compound	symmetry	system	functional	V/N [Å³ per atom]	observed
TaNb2V3N6	Pm, #6	uniaxial strain ∥ [010]: -1%	PBEsol	9.5	-
AlCu	Pm-3m, #221	relaxed from the CsCl structure type	PBE	13.5	AlCu (C2/m): volume = 14.03 Å³/atom (diffraction)
Ga2AsBi	P-4m2, #115	biaxial ε_∥ = -1.5%, (110) plane	r2SCAN	26.7	-
Ga3NPAs	P3m1, #156	biaxial ε_∥ = -2.4%, (11-20) plane	PET-OMat-S (machine-learned potential)	18.1	-
Co3PdPt2	P3m1	-	MACE-MPA-0 (machine-learned potential)	13.7	-
AuTe2I	Pmma, #51	-	PET-MAD-S 1.6 (machine-learned potential)	31.8	volume = 30.24 Å³/atom (diffraction)
In3Al3N4As2	P3m1	-	r2SCAN	16.8	-
MgHgZnTe3	Imm2	-1% uniaxial strain along [010]	PBEsol	31.7	-
PtPd2CoSi4	Pm, #6	-	LDA	13.5	-
CoNi2Cu2	R3m	-1.5% biaxial strain in the (0001) plane	PBEsol	10.5	-
wurtzite gallium nitride	P63mc, #186	-	PBE	11.9	volume = 11.52 Å³/atom (diffraction)
ordered Cd0.5Hg0.5O	P3m1, #156	-	PBEsol	16.9	Cd0.5Hg0.5O (C2/m): volume = 15.04 Å³/atom (diffraction)